Calculated properties

Crystal, Space group, measured, Theory, Volume [Å³ per atom]
ordered Ba0.5Sr0.5LaCuBO5, P4, -, r²SCAN, 12.8
beta-BaZn2As2, -, BaZn2As2 (Pnma): volume 23.19 Å³/atom (diffraction), AM05, 22.3
intermetallic NbMn, R-3m, -, PBE, 14.9
HfSnO4 (hafnium tin oxide), Pmmm, -, SevenNet-0 (machine-learned potential), 12.6